Mn₂CuNiSe₄ (space group P-42m) by DFT (r2SCAN) (remark: doubtful) => net moment 0.88 μB/atom
Ir7Sn (space group Fm-3m) by DFT (PBEsol) => Poisson's ratio (Hill average) 0.273, longitudinal speed of sound in a polycrystal 5.295 km/s, transverse speed of sound in a polycrystal 2.960 km/s, elastic Debye temperature 400.9 K
TiTa2VS8 (space group P2/m) by r²SCAN+D3(BJ) => density of states within about 0.4 eV of the Fermi level 0.412 states/eV per atom, spin polarisation near the Fermi level 32.41 %, shear modulus (Hill average) 33.50 GPa, Young's modulus (Hill average) 80.38 GPa, largest spin moment on one atom 1.590 μB, Poisson's ratio (Hill average) 0.200
LaCoAuGa₂ (space group P4/nmm) by HSEsol => lowest optical phonon at the zone centre (negative if imaginary) -165.2 cm⁻¹
W2S2SeTe, sheet by DFT (r2SCAN) => lattice constant a 3.308 Å, lattice constant b 5.699 Å, mean distance to the nearest neighbour 2.478 Å, height between the outermost atoms 3.531 Å
LiMgFeO₃ (space group Imm2), -0.75% uniaxial strain along [001] by DFT (PBEsol) (remark: doubtful: it relaxed to a cell whose proportions differ from the given one's by over 8%) => hole mass (harmonic mean over directions) 1.535 m_e, largest spin moment on one atom 3.807 μB, energy relative to the unstrained cell 0.392 meV/atom, uniaxial stress, positive in tension -1.634 GPa
SrWO4 (space group I41/amd), on the lattice of BaWO4 by SevenNet-0 (machine-learned potential) => bulk modulus 25 GPa; vs experiment: unstrained SrWO4 (I41/a): bulk modulus = 64 GPa
MgLa₂FeO₆ (space group C2/m), at 4 GPa by DFT (PBEsol) => density of states within about 0.2 eV of the Fermi level 0.517 states/eV per atom, spin polarisation near the Fermi level -100 %, largest spin moment on one atom 1.651 μB
Sc₃C₂ (space group P-3m1) by PET-MAD-S 1.6 (machine-learned potential) (remark: doubtful: it relaxed to a cell whose proportions differ from the given one's by over 8%) => bulk modulus 86 GPa
Sc₃Co₄Zn (space group R-3m) by DFT (PBEsol) => volume 13.6 Å³/atom
W4Te3Se5 (space group Cm) by HSEsol => calculated smallest direct gap 1.486 eV
H2MnO2 (space group C2/m), -3% biaxial strain in the (001) plane by rev-vdW-DF2 => largest spin moment on one atom 4.448 μB, energy relative to the unstrained cell 8.552 meV/atom, mean in-plane stress, positive in tension -4.932 GPa; vs experiment: unstrained H2MnO2 (P-3m1): ordered moment = 4.95 μB (powder, for Mn, low-temperature magnetic structure determination)
Na2HgSiSe3Te (space group Cm) by DFT (PBEsol) => volume 27.2 Å³/atom
CsTlHg₂Sb₂ (space group P-3m1) by PBEsol+D3(BJ) (remark: doubtful: it includes the strain energy of another functional's geometry) => energy of formation -0.14 eV/atom
CaScSeS (space group R3m) by DFT (r2SCAN) => density of states within about 0.2 eV of the Fermi level 0.452 states/eV per atom, mean Fermi velocity 4.732 10⁵ m/s
HfRhP (space group Pnma), +3% biaxial strain in the (001) plane by TM (remark: doubtful) => density of states within about 0.4 eV of the Fermi level 0.246 states/eV per atom
Ru₃CuAl₂ (space group P3m1) by MACE-MPA-0 (machine-learned potential) => volume 13.8 Å³/atom
Sn3Te4 (space group C2/m), at 4.5 GPa by DFT (r2SCAN) => volume 30.3 Å³/atom
TaNb₃As₂N₂ (space group Cm) by PET-MAD-S 1.6 (machine-learned potential) => volume 14.0 Å³/atom
CsIF6 (space group R-3m) by AM05 => elastic constant C11 15.96 GPa, elastic constant C12 6.80 GPa, elastic constant C13 5.58 GPa, elastic constant C33 15.78 GPa, elastic constant C44 1.72 GPa
CsCdCO3H (space group P-6m2) by HSE06@PBE => calculated smallest direct gap 2.272 eV
SnPt₂S₂Se₄ (space group P3m1) by rev-vdW-DF2 => volume 21.6 Å³/atom
Al₃N₂As (space group R32) by HISS => calculated smallest direct gap 3.196 eV
Y₂Pt₄MgGa (space group P-3m1) by PET-OMat-S (machine-learned potential) => lowest optical phonon at the zone centre (negative if imaginary) 58.64 cm⁻¹